DFT results

Task: estimate the hybrid DFT (HSE06) result for La4Zn3O9 (C2/c).
Answer: calculated least direct gap 4.46 eV

Q: What does hybrid DFT (HSE06) give for Na2BaSi2O6 (P21)?
A: The calculated least direct gap is 6.07 eV and the calculated band gap with spin-orbit coupling is 6.07 eV.

Task: estimate the hybrid DFT (HSE06) result for LaCuTeS (P21/c, no. 14).
Answer: calculated least direct gap 1.06 eV and calculated band gap with spin-orbit coupling 0.86 eV

Task: estimate the hybrid DFT (HSE06) result for Cs2TiO(P2O7) (Pnma, no. 62).
Answer: calculated least direct gap 5.66 eV

Q: What does hybrid DFT (HSE06) give for CaAl2S4 (calcium thioaluminate) (Fddd, no. 70)?
A: The calculated least direct gap is 4.73 eV.
As measured, it has an optical gap of 4.83 eV (at 13 K, by optical absorption, on a single crystal).

Q: What does r2SCANh give for Mg8Cd3BeS12 (P1, no. 1)?
A: The calculated least direct gap is 3.87 eV, the calculated band gap with spin-orbit coupling is 3.86 eV, the density is 2.86 g/cm³ and the energy above competing phases is 43 meV/atom.

Task: estimate the DFT (r2SCAN) result for BaSnGeO5 (C2/c, no. 15).
Answer: calculated least direct gap 3.11 eV

Q: What does hybrid DFT (HSE06) give for TeF4 (tellurium tetrafluoride) (P212121, no. 19)?
A: The calculated least direct gap is 5.88 eV.